{"formula": "Al5WCo4", "sg": "P4/mmm", "xc": "r2SCAN", "energy of formation [eV/atom]": -0.40}
{"formula": "Mg4In3Sn", "sg": "P4/mmm", "xc": "MS1", "energy of formation [eV/atom]": -0.17}
{"formula": "monoclinic MgIn₂Se₂Te₂", "sg": "No. 5", "xc": "GW (G0W0@HSE06)", "computed band gap [eV]": 2.35}
{"formula": "orthorhombic EuZnIn", "sg": "No. 44", "xc": "PBEsol", "spin polarisation near the Fermi level [%]": 73.65, "largest spin moment on one atom [μB]": 6.812}
{"formula": "AgBr4", "sg": "C2/m", "xc": "LDA", "remark": "doubtful: it includes the strain energy of another functional's geometry", "energy of formation [eV/atom]": -0.40}
{"formula": "tetragonal Cr₈Al", "sg": "No. 139", "case": "uniaxial strain ε = +1% along [001]", "xc": "PET-OMat-S (machine-learned potential)", "volume [Å³/atom]": 11.9}
{"formula": "tetragonal magnesium oxide", "sg": "No. 87", "xc": "r2SCAN", "volume [Å³/atom]": 14.0, "lab value": "MgO (Fm-3m): volume = 9.33 Å³/atom (diffraction)"}
{"formula": "orthorhombic Fe₄O₅", "sg": "No. 63", "xc": "PBEsol", "remark": "not the ground state", "volume [Å³/atom]": 9.3, "lab value": "volume = 9.94 Å³/atom (diffraction)"}
{"formula": "Pt5ZnAl2", "sg": "Cmmm", "xc": "PET-OMat-S (machine-learned potential)", "shear modulus (Hill average) [GPa]": 81.57, "Young's modulus (Hill average) [GPa]": 214.8, "Poisson's ratio (Hill average)": 0.317, "longitudinal speed of sound in a polycrystal [km/s]": 4.457, "transverse speed of sound in a polycrystal [km/s]": 2.307, "elastic Debye temperature [K]": 313.0}
{"formula": "orthorhombic Zr₂NbCo₂", "sg": "No. 71", "xc": "HISS", "bulk modulus [GPa]": 170}
{"formula": "rhombohedral Ru₃NiGa₄", "sg": "No. 166", "xc": "r2SCAN", "density of states within about 0.2 eV of the Fermi level [states/eV per atom]": 0.285}
{"formula": "CuClI", "sg": "P-1", "case": "P-1 order with 62% unlike pairs", "xc": "r2SCAN", "remark": "doubtful: it includes the strain energy of another functional's geometry", "energy relative to the P-1 order with 54% unlike pairs [meV/atom]": 20.62}
{"formula": "Cu4NiAl5", "sg": "P4/mmm", "xc": "PET-OMat-S (machine-learned potential)", "energy of formation [eV/atom]": -0.28}
{"formula": "tetragonal CrCo₂Ni₉", "sg": "No. 123", "xc": "r2SCAN", "remark": "doubtful", "volume [Å³/atom]": 10.8}
{"formula": "cubic CrAl", "sg": "No. 227", "case": "(110) biaxial strain, ε = +1.5%", "xc": "rMS-RPBEl", "net moment [μB/atom]": 0.00}
{"formula": "orthorhombic Sn₂Pb₃Si₃", "sg": "No. 38", "case": "(001) biaxial strain, ε = -1.5%", "xc": "HSE06", "remark": "doubtful: the k-mesh, or the interpolation on it, may be too coarse", "density of states within about 0.2 eV of the Fermi level [states/eV per atom]": 0.087}